r²SCAN predicts that wurtzite InSb has an a-axis lattice constant of 4.623 Å, a c-axis lattice parameter of 7.609 Å, a ρ of 5.579 g cm⁻³, a mean distance to the closest neighbouring atom of 2.836 Å, a smallest first-neighbour distance of antimony of 2.836 Å and a longest center-to-vertex distance in the Sb coordination polyhedron of 2.846 Å. When InSb (F-43m) is measured, the density is 5.77 g/cm³ (300 K). When InSb (P63mc) is measured, a = 4.571, c = 7.522 Å (nanostructure, X-ray diffraction). r²SCAN predicts that SnCd₂Se₂S₂ (Fmm2, orthorhombic) has a volume per atom of 28.4 A^3/atom.